Simulation summary

Q: What does r²SCAN give for Ni2AgIO6 (R3) (ε_biax = +2% in the (0001) plane, all other strains zero) (remark: not the ground state)?
A: The net magnetic moment μ is 0.40 Bohr magnetons per atom.

Task: estimate the HSE result for BaCF (C2/m) (+4.5% [100]/[010] shear strain).
Answer: m_e* 0.86 m0

Task: estimate the SevenNet-l3i5 (machine-learned potential) result for Mg3Zn3Se2Te4 (Cm).
Answer: volume per atom 29.7 Å³ per atom

Task: estimate the SOGGA result for wurtzite-stannite SnHgAg2Se4.
Answer: volume per atom 27.0 Å³ per atom
In the lab, SnHgAg2Se4 (Pmn21) shows a volume of 27.13 Å³/atom (diffraction).

Q: What does GGA-PBEsol give for Cu5Ta (P-62m)?
A: The formation enthalpy is 0.09 eV/atom.

Q: What does PBEsol+DMFT give for Fe2Mg2Ge2N (C2/m) ((010) plane strained biaxially by +1.5%)?
A: The largest paramagnetic-state d-shell local moment at long times is 0.376 Bohr magnetons, the largest unscreened (instantaneous) d-shell local moment is 1.815 Bohr magnetons and the quasiparticle mass enhancement is 1.426.

Q: What does GGA-PBEsol give for palmierite-type Mo2PbK2O8 (remark: doubtful)?
A: The m_e* is 1.47 m0.

Q: What does WC give for cubic NbKO3 (at 12 gigapascals)?
A: The m_e* is 0.37 m0.

Q: What does GGA-PBEsol give for BiCuO2 (R-3m)?
A: The m_e* is 0.39 m0.

Task: estimate the r²SCAN result for CdAg2S2 (P21/c).
Answer: elastic Debye temperature θ_D 144.2 K

Task: estimate the HSE result for AlB2-type Ga2Ba (remark: doubtful).
Answer: average electron speed at the Fermi level 4.066 10⁵ m/s

Task: estimate the AK13 result for ilmenite-type ZnGeO3 (remark: doubtful).
Answer: hole effective mass (harmonic mean over directions) 2.327 m0

Q: What does BEEF-vdW give for Sn4VS10 (P-3m1) (same cell size and shape as VSn4Se10)?
A: The net magnetic moment μ is 0.07 Bohr magnetons per atom.

Q: What does GGA-PBEsol give for NaC9H7O7 (P-1) (uniaxial [001] strain of -1.5%, laterally clamped) (remark: doubtful: the cell isn't fully relaxed)?
A: The calculated E_gap is 3.27 eV.

Task: estimate the HSE result for Mg3Hg2STe4 (R3m).
Answer: calculated E_g^dir 1.154 eV

Task: estimate the r²SCAN result for SnTi3 (Pm-3m).
Answer: VRH Poisson's ratio 0.319

Q: What does HSE give for TaLi3O4 (Pmn21) (at 2.5 gigapascals)?
A: The maximum first-shell Ta–neighbour separation r_max is 2.020 angstrom and the volumetric change is -9.295 %.

Task: estimate the LDA result for InPt7 (Fm-3m) (same cell size and shape as Hg7In).
Answer: calculated E_gap 0.00 eV

Task: estimate the GGA-PBEsol result for Zr3PbBa2O9 (C2) ((100) plane strained biaxially by +2.4%).
Answer: m_e* 0.67 m0

Q: What does r2SCAN+rVV10 give for Cd2PbSnBr4I4 (P-1) (ε_biax = +2.25% in the (100) plane, all other strains zero)?
A: The calculated E_gap is 2.42 eV.

Q: What does PET-OMat-S (machine-learned potential) give for In2AgMnTe4 (I-42m)?
A: The formation enthalpy is -0.24 eV/atom.

Task: estimate the MACE-MPA-0 (machine-learned potential) result for WV2Si6 (C222) ([001] axis strained uniaxially by -2%).
Answer: volume per atom 12.8 Å³ per atom

Task: estimate the AM05 result for GaMnGe (P4/nmm) (FM state) (remark: doubtful: the result may owe much to the strain of another method's geometry).
Answer: net magnetic moment μ 0.76 Bohr magnetons per atom
Measurements on GaMnGe (P4/nmm) find a saturation moment per atom of 0.5533 μB (4.2 K, saturation magnetization).

Task: estimate the r²SCAN result for PdBaSiGe2 (I4mm) ((001) plane strained biaxially by +2.25%).
Answer: near-Fermi-level density of states (DOS, window half-width ≈ 0.2 eV) 0.379 states/eV per atom, strain energy 8.749 meV per atom and average of the two in-plane principal stresses (tension taken as positive) 2.950 GPa